Within PET-OMAD-S (machine-learned potential), Ni3In2 (space group R-3m) is found to have a volume of 14.9 Å³ per atom.
ZrScInC (space group P-6m2) (-3% biaxial strain in the (10-10) plane) was studied in revTPSS, where its density of states within about 0.2 eV of the Fermi level equals 0.578 states/eV per atom.
ordered AlP0.75As0.25 (space group Cm) ([010] axis strained by -3.6%, remaining dimensions unchanged) was studied in DFT-PBE (remark: doubtful), where its mean electron effective mass equals 0.32 electron masses.
Within GW (G0W0 from PBE), HfO8Sn3 (space group P-4m2) (in the unit cell of HfZr3O8) is found to have a calculated smallest direct gap of 2.733 eV.
Within DFT (LDA), As2GaIn2P (space group Cm) is found to have a shear modulus (Hill average) of 34.82 GPa and a Young's modulus (Hill average) of 88.92 GPa.
CoNiPt2Si4 (space group Pm) (-3% uniaxial strain parallel to [001]) was studied in MACE-MPA-0 (machine-learned potential), where its energy relative to the unstrained cell equals 5.843 meV/atom and its uniaxial stress, positive in tension equals -4.536 GPa.
MgZnO2 (space group Cm) (-3% biaxial strain in the (001) plane) was studied in DFT-PBEsol, where its volume equals 11.5 Å³ per atom.
Within MACE-MPA-0 (machine-learned potential), C3MoSi2 (space group Imm2) (-2.25% uniaxial strain parallel to [100]) is found to have a volume of 11.3 Å³ per atom.
Within DFT-PBE, Zr2CN (space group P4/mmm) (+1.2% biaxial strain in the (001) plane) is found to have a density of states within about 0.2 eV of the Fermi level of 0.258 states/eV per atom, a mean Fermi velocity of 7.824 10⁵ m/s, an energy relative to the unstrained cell of 5.821 meV/atom and a mean in-plane stress, positive in tension of 6.173 GPa.
Within DFT-PBE, InN2Ti (space group C2/m) is found to have a lattice constant a of 10.41 Å, a lattice constant b of 3.136 Å, a lattice constant c of 5.717 Å, a density of 6.868 g/cm³, a mean distance to the nearest neighbour of 2.154 Å and a β of the conventional cell of 98.95 °.
CaPb3 (space group Pm-3m) was studied in DFT-PBEsol, where its resistivity times mean free path, ρλ (mean over directions) equals 21.42 10⁻¹⁶ Ω m², its Poisson's ratio (Hill average) equals 0.311, its longitudinal speed of sound in a polycrystal equals 2.687 km/s, its transverse speed of sound in a polycrystal equals 1.407 km/s and its elastic Debye temperature equals 152.9 K.
NaTlSb2Se4 (space group C2/m) was studied in DFT-PBEsol, where its mean distance from the Se site to its 6 nearest neighbours equals 2.988 Å.
Within DFT-PBEsol, TiSiC2 (space group P3m1) is found to have a mean electron effective mass of 0.46 electron masses.
MoO9W2 (space group Cmmm) (biaxially strained by -2.25% in the (001) plane) was studied in HSE06@PBE, where its calculated band gap equals 1.87 eV.
MoReTe4 (space group P-6m2) was studied in DFT (LDA), where its volume equals 23.7 Å³ per atom.
In experiments on InPd (Pm-3m), the formation enthalpy is -122.8 kJ/mol, or -0.6364 eV/atom (powder, 320 K, liquid-tin solution calorimetry). InPd (space group Pm-3m) was studied in DFT (LDA), where its formation energy equals -0.54 eV per atom.